First-principles data

| formula | space group | system | method | remark | result | measured |
|---|---|---|---|---|---|---|
| AlN | - | (110)-cut slab, around 11 Å in thickness | PW91 | - | ionization potential (IP) 5.58 eV | - |
| zinc-blende ZnSe | F-43m | (110) surface, 12.2 Å film | GGA-PBE | - | surface energy σ 0.32 J/m^2 | surface energy 0.6 J/m² ((110) face, fracture energy, fracture experiments) |
| ScAlO3 | R32 | - | GGA-PBEsol | - | volume 10.1 Å³ per atom | ScAlO3 (Pnma): volume 9.30 Å³/atom (diffraction) |
| GeSb2Te4 | C2/m | - | GGA-PBE | - | volume 30.4 Å³ per atom | - |
| In2GaAl2Sb5 | Cm | Sn substituting for In, 1 in 6 | DFT-LDA | doubtful: it includes the strain energy of another functional's geometry | substitution energy E_sub 0.85 eV | - |
| Zn4Te2SSe | Amm2 | - | DFT-LDA | - | calculated bandgap energy 1.08 eV | - |
| Al3PAsSb | P3m1 | - | PBE+D3(BJ) | - | volume 23.9 Å³ per atom | - |
| SnGeSi8C10 | Pm | - | PET-MAD-S 1.6+D3(BJ) (machine-learned potential) | - | K0 202 GPa | - |
| LaNbO4 | I41/a | neutral La vacancy defect, 24-atom cell, chemical potentials of the pure elements | SCAN | doubtful: it includes the strain energy of another functional's geometry | formation enthalpy 16.11 eV | - |
| CrVP2 | Imm2 | (010) face, slab thickness = 4.7 Å | DFT-LDA | doubtful | work function Φ 4.90 eV | - |
| HfSnPtSe6 | P3m1 | neutral Sn vacancy defect, supercell of 36 atoms | r2SCAN+D3(BJ) | - | mean radial displacement of the defect's first coordination shell (positive outward) -0.009 Å; largest displacement magnitude among host-lattice atoms 0.268 Å | - |
| AuCu3-type YIn3 | Pm-3m | neutral In vacancy defect, in the indium-rich limit, using a cell of 32 atoms | GGA-PBE | doubtful | formation enthalpy 0.97 eV | - |
| LaBi2GaBr3 | P4/mmm | - | r²SCAN | - | electronic density of states near the Fermi level (within about 0.4 eV) 0.409 states/eV per atom | - |
| LiAg2Ge | Fm-3m | (110) face, slab thickness = 6.8 Å | DFT-LDA | - | work function Φ 4.49 eV | - |
| beta-Si3N4 | P63/m | C-for-N substitution (site 1 of 2), 1-in-24 replacement | BLYP+D3(BJ) | - | total magnetization of the cell 1 Bohr magnetons; maximum local spin moment 0.675 Bohr magnetons | - |
| PdCoNi | P3m1 | - | optB88-vdW | - | magnetic moment per atom 0.90 Bohr magnetons per atom | - |
| hcp Pt | P63/mmc | (11-20) face, slab thickness = 4.1 Å | PET-OMat-S (machine-learned potential) | - | surface energy σ 1.79 J/m^2 | Pt (Fm-3m): mean surface energy 2.28 J/m² (at the melting point) |
| In3GaS4 | P3m1 | Al-for-In substitution (site 3 of 3), 1-in-12 replacement | r2SCAN+rVV10 | - | calculated largest energy gap near the Fermi level 1.337 eV; calculated HOMO-LUMO energy gap ΔEHL 1.337 eV | - |
| NiFe | P-6m2 | (11-20) face, slab thickness = 7.4 Å | GGA-PBEsol | - | surface energy σ 2.62 J/m^2 | - |
| TiRuO4 | Cmmm | (010) surface, 10.0 Å film | r²SCAN | doubtful: it includes the strain energy of another functional's geometry | surface energy σ 0.74 J/m^2 | - |
| Hf2SnS6 | - | sheet | r²SCAN | - | ionization potential (IP) 6.84 eV | - |
| CoCr2O4 | I41/amd | Mn-for-Co substitution, 1-in-4 replacement | r²SCAN | - | lattice parameter along the a axis 5.904 Å; c 8.354 Å; mean distance between the dopant and its 4 nearest neighbours 2.009 Å; ΔV_atom/V_atom 0.968 % | - |
| Li2MgC2O6 | P-1 | - | r2SCAN+rVV10 | doubtful | mh* (harmonic average over directions) 4.060 m_e | - |
| Sn2CGe | Pmn21 | N-for-C substitution, 1-in-8 replacement | GGA-PBEsol | - | lattice parameter along the a axis 3.933 Å; b 7.979 Å; c 5.461 Å; mean distance between the dopant and its 4 nearest neighbours 2.262 Å; ΔV_atom/V_atom 0.166 % | - |
| zinc-blende ZnTe | - | - | GGA-PBE | - | volume 29.3 Å³ per atom | volume 28.08 Å³/atom (diffraction) |
| Zn2SiO4 | I-42d | neutral Zn vacancy defect, supercell of 28 atoms | DFT-LDA | - | maximum local spin moment 0.193 Bohr magnetons | - |
| TlGaTeS | R3m | - | r2SCAN+SOC | doubtful: it includes the strain energy of another functional's geometry | ΔHf -0.28 eV atom⁻¹ | - |
| La2MnGa6 | Fm-3m | - | PW91 | - | electronic density of states near the Fermi level (within about 0.2 eV) 0.338 states/eV per atom; spin polarisation of the electronic states near the Fermi level 1.61 %; maximum local spin moment 3.146 Bohr magnetons | - |
| MgSnSi2O6 | C2/c | - | r²SCAN | - | average distance between Mg and its 6 nearest neighbours 2.113 Å | - |
| CuI | P3m1 | nanosheet, 3-layer stack | DFT-LDA | - | E_vac − E_CBM 3.05 eV | CuI (F-43m): electron affinity 3 eV |
| Y2Sc3In3N8 | Pmm2 | - | GGA-PBE | doubtful | mh* (harmonic average over directions) 0.582 m_e | - |
| YSc2In2N5 | R3m | - | GGA-PBE | - | lattice parameter along the a axis 3.314 Å; c 40.12 Å | - |